Computed values

| crystal | space group | system | theory | remark | result | observed |
|---|---|---|---|---|---|---|
| ordered Mg₀.₂Cd₀.₄Zn₀.₄O | C2/m | - | PBE | - | avg. NN distance at the O site (6 neighbors) 2.265 angstrom | - |
| Ba₂ZrNbO₆ | P4/mmm | -1.5% [001] uniaxial strain | PBE | - | lattice parameter a 4.185 angstrom; c-axis lattice parameter 8.233 angstrom; density 6.388 g/cm3; mean distance to the closest neighbouring atom 2.234 angstrom; shortest center-to-vertex distance in the O coordination polyhedron 2.011 angstrom; longest O bond length in the first coordination shell 2.106 angstrom | - |
| LiRh₂As | Fm3̄m | pressurized to 6 GPa | r2SCAN | - | DOS within ~0.2 eV of EF 0.510 states/eV per atom; Fermi velocity averaged over the Fermi surface 3.099 10⁵ m/s | - |
| anti-K2NiF4-type Ca₄Bi₂O | - | - | PET-OMAD-S (machine-learned potential) | - | cell volume per atom 25.7 A^3/atom | - |
| HgZnPI | Pmm2 | +1% biaxial strain in the (001) plane | HSE06@PBE | - | calculated band gap 2.09 eV | - |
| Mn₂CoPd | P4/mmm | - | LDA | - | net magnetization 2.08 μB per atom | - |
| low quartz (SiO₂) | - | +2% [0001] uniaxial strain | WC | - | cell volume per atom 13.2 A^3/atom | unstrained SiO2 (P3221): volume = 13.03 Å³/atom (diffraction) |
| MgSc₂GeO₆ | P4/mmm | - | MACE-MPA-0 (machine-learned potential) | - | softest optical mode frequency at q = 0 (negative if unstable) -268.9 cm^-1 | - |
| WC-type NbN | - | pressurized to 9 GPa | rSCAN | - | cell volume per atom 10.8 A^3/atom | NbN (P-6m2) at ambient pressure: volume = 10.44 Å³/atom (diffraction) |
| monoclinic Li₂MnO₃ | - | biaxially strained by +3% in the (001) plane | LDA | - | net magnetization 0.00 μB per atom | - |
| Ti₃Mo₃SiGe₂ | P6̄2m | - | PBEsol | - | calculated band gap 0.00 eV | - |
| Al | Fm-3m | - | SevenNet-l3i5 (machine-learned potential) | - | cell volume per atom 16.5 A^3/atom | volume = 16.41 Å³/atom (diffraction) |
| Ta₂WCN₂ | Amm2 | - | r2SCAN+rVV10 | doubtful: it includes the strain energy of another functional's geometry | formation energy -0.90 eV per atom | - |
| WReO₆ | P4/mmm | pressurized to 3 GPa | PBE | - | D(EF) 0.171 states/eV per atom | - |
| PbSi5C6 | P3m1 | - | PET-MAD-S 1.6 (machine-learned potential) | - | formation energy 0.12 eV per atom | - |
| ordered Mg₀.₆Zn₀.₄O | R3̄m | pressurized to 4 GPa | PBE | - | cell volume per atom 9.6 A^3/atom | - |
| ordered GeZr₀.₅Ti₀.₅O₃ | I4mm | - | PBE | doubtful: it includes the strain energy of another functional's geometry | formation energy -2.19 eV per atom | - |
| CsO | P6̄2m | - | HSE06@PBE | - | calculated direct gap Eg,dir 3.808 eV | - |
| β-tin Ge | I4₁/amd | - | GFN1-xTB (tight binding) | - | bulk elastic modulus 102 GPa | Ge (Fd-3m): bulk modulus = 76 GPa (isotropic aggregate from single-crystal elastic data) |
| NbCoCu | Imma | - | PBEsol | - | DOS within ~0.2 eV of EF 1.286 states/eV per atom; spin polarization near the Fermi level 4.69 %; maximum atom-resolved spin moment 0.186 Bohr magnetons | - |
| 3C-SiC | F4̄3m | - | r2SCAN | doubtful: it includes the strain energy of another functional's geometry | energy per atom referenced to the P3m1 structure -511.8 meV atom⁻¹ | - |
| MoNbVSi₆ | P2 | - | PBE | - | formation energy -0.49 eV per atom | - |
| marcasite-type RuAs2 | Pnnm | +1.5% uniaxial strain along [010] | r2SCAN | - | me* 0.78 mₑ | - |
| NiAl₂ | Immm | - | PBE | - | calculated band gap 0.00 eV | - |